Simulation summary

| Formula | Space group | System | Method | Remark | Result | experimental value |
|---|---|---|---|---|---|---|
| Nb2TiSi2C5 | R3m | - | HISS | - | mean atomic volume 12.2 A^3/atom | - |
| Ag2LaPtGa | I4mm | on the lattice of Mg2LaPtGa | DFT-PBEsol | - | calculated band gap Eg 0.00 eV | - |
| AuKSe | Cmcm | - | DFT-HSE06 | - | mean atomic volume 31.6 A^3/atom | volume 29.27 Å³/atom (diffraction) |
| PbBaS2 | R-3m | - | r²SCAN+rVV10+SOC | - | mean atomic volume 29.3 A^3/atom | - |
| strontium hafnate (SrHfO3) | Cmcm | constrained to the SrPtO3 lattice | DFT-HSE06 | without LO-TO splitting | highest optical phonon frequency at Γ 845 cm^-1 | - |
| AlLuY2O6 | R-3 | - | DFT-r2SCAN | without LO-TO splitting | highest optical phonon frequency at Γ 697 cm^-1 | - |
| HgMg4SSe4 | R3m | - | DFT-PBEsol | without LO-TO splitting | highest optical phonon frequency at Γ 359 cm^-1 | - |
| Sr2BaSb2 | P-3m1 | - | DFT-PBEsol | - | length of lattice vector a 5.634 Å; cell length c 7.092 Å; crystallographic density Dx 4.737 g cm⁻³; mean distance to the closest neighbouring atom 3.371 Å | - |
| ZnHgMg2Te3Se | Pm | - | DFT (LDA) | - | mean atomic volume 29.4 A^3/atom | - |
| Ga5AlP6 | C222 | - | PET-OMat-S (machine-learned potential) | - | formation energy from the elements -0.46 eV/atom | - |
| Cd4Hg2SeTe5 | P3m1 | - | PET-MAD-S 1.6 (machine-learned potential) | - | c44 9.94 GPa; isotropic Poisson ratio (VRH) 0.364; longitudinal sound speed in the polycrystalline material 2.956 km/s; S-wave velocity of the polycrystalline material 1.367 km/s; ΘD (elastic) 141.2 K | - |
| Mg2Y3Lu | P4/mmm | - | DFT-PBEsol | without LO-TO splitting | highest optical phonon frequency at Γ 225 cm^-1 | - |
| BaCu4As2 | Cmmm | -1.2% biaxial strain in the (100) plane | DFT-HSE06 | - | N(E) within ~0.2 eV of EF 0.298 states/eV per atom; average in-plane stress (tensile positive) -1.700 GPa | - |
| TiLaAgO4 | P4/nmm | - | CAM-B3LYP | - | calculated smallest direct gap 5.860 eV | - |
| CsSrTlCl6 | P312 | - | DFT-HSE06 | - | calculated smallest direct gap 3.843 eV | - |
| ZrHfSe2Te2 | P-6m2 | - | optB88-vdW | - | mean atomic volume 28.3 A^3/atom | - |
| FrK3Br4 | Cmmm | - | DFT-HSE06 | - | formation energy from the elements -1.90 eV/atom | - |
| LaRa2SbO6 | R-3 | uniaxially strained by +1.5% along [11-20] | DFT-HSE06 | - | calculated smallest direct gap 5.531 eV | - |
| Ti3Mo2Rh | P4/mmm | - | DFT-HSE06 | - | formation energy from the elements -0.38 eV/atom | - |
| AlInS2 | Cm | - | MS1 | - | calculated smallest direct gap 1.213 eV | - |
| Si4GeSn3 | P2 | - | PET-MAD-S 1.6 (machine-learned potential) | - | lowest ω_opt(Γ) (< 0 if imaginary) 60.89 cm^-1 | - |
| cubic Ca2Sn | Fm-3m | +2% uniaxial strain along [001], other dimensions held | TM | - | strain energy 2.498 meV atom⁻¹; applied uniaxial stress (σ > 0 for tension) 1.388 GPa | - |
| GaAuZr | F-43m | - | MS2 | - | CBM effective mass 0.37 m_0 | - |
| MnZnGa | P4/nmm | - | SevenNet-0 (machine-learned potential) | without LO-TO splitting | highest optical phonon frequency at Γ 225 cm^-1 | - |
| Bi2SeS | R3m | - | DFT (LDA) | - | mean atomic volume 25.2 A^3/atom | - |
| KAuF6 | R-3m | - | DFT-PBEsol | - | lowest ω_opt(Γ) (< 0 if imaginary) -36.21 cm^-1; mean clamped-ion dielectric constant 2.457; static refractive index n(0) averaged over directions 1.567 | - |
| NiLaO3 | Imma | +2.25% shear, axes [010] and [001] | AM05 | - | N(E) within ~0.2 eV of EF 0.389 states/eV per atom | - |
| MoSnS4 | Pm | - | rVV10 | - | B0 36 GPa | - |
| MAX-phase AlHf2C | - | - | DFT-PBEsol | - | formation energy from the elements -0.73 eV/atom | - |
| Pd6ZrSb | P4/mmm | - | DFT-PBEsol | without LO-TO splitting | highest optical phonon frequency at Γ 199 cm^-1 | - |
| AuCu3V2Nb4 | Amm2 | - | PET-OMAD-S (machine-learned potential) | - | mean atomic volume 14.9 A^3/atom | - |
| AlAu2Ag2 | C2/m | - | DFT-PBEsol | - | mean atomic volume 16.4 A^3/atom | - |